Formula  Space group  Case  Functional  Volume per atom [Å³ per atom]  observed
InAlO<sub>3</sub>  No. 194  -  PBEsol  10.9  -
LiSbS<sub>3</sub>  No. 161  -  PBEsol  19.8  -
rhombohedral Sb  R-3m  -  r2SCAN  31.6  volume = 30.14 Å³/atom (diffraction)
Ag2InGaSe4  I-4  3 + 3 superlattice  PBEsol  25.8  -
MoTaS4  P-6m2  -  PBE+D3(BJ)  18.0  -
ZrTiSe<sub>2</sub>S<sub>2</sub>  No. 164  2 + 2 superlattice  LDA  20.5  -
PbBr2  P42/mnm  -  PET-OMAD-S (machine-learned potential)  37.5  PbBr2 (Pnma): volume = 30.34 Å³/atom (diffraction)
InGaSb<sub>2</sub>  No. 21  -  r2SCAN  25.6  -
WVSeSTe<sub>2</sub>  No. 156  2 + 2 superlattice  LDA  20.7  -
TaRuRhCo  Pmmm  -  PBEsol  13.4  -
Pb<sub>2</sub>GeSn  No. 156  -  r2SCAN  35.1  -
Hf<sub>2</sub>S<sub>2</sub>TeSe  No. 10  2 + 2 superlattice  rev-vdW-DF2  25.2  -
MoGeSi  No. 107  -  SevenNet-l3i5 (machine-learned potential)  14.6  -
RbLaHf<sub>2</sub>O<sub>6</sub>  No. 38  -  PBE  14.3  -
AlGaN2  P3m1  1 + 1 superlattice  PBE  11.2  -
infinite-layer SrCoO<sub>2</sub>  -  -  PET-OMat-S (machine-learned potential)  13.9  -
PtPdTe<sub>4</sub>  No. 10  -  PBE+D3(BJ)  24.1  -
K<sub>2</sub>SnGeSb<sub>2</sub>  No. 156  2 + 2 superlattice  r2SCAN  34.5  -
Ga<sub>3</sub>AlN<sub>2</sub>Sb<sub>2</sub>  No. 8  -  r2SCAN  18.7  -
La<sub>2</sub>Te<sub>2</sub>BrCl  No. 26  1 + 1 superlattice  PBE  29.7  -
InAlAsP  No. 25  -  PBEsol  24.0  -
HfZrMo<sub>2</sub>N<sub>4</sub>  No. 187  2 + 2 superlattice  PBE  11.1  -
In<sub>2</sub>Al<sub>4</sub>As<sub>4</sub>BiP  No. 156  1 + 1 superlattice  r2SCAN  25.5  -
Ta<sub>2</sub>ZrNbSi<sub>3</sub>Ge  No. 6  2 + 2 superlattice  PBEsol  16.4  -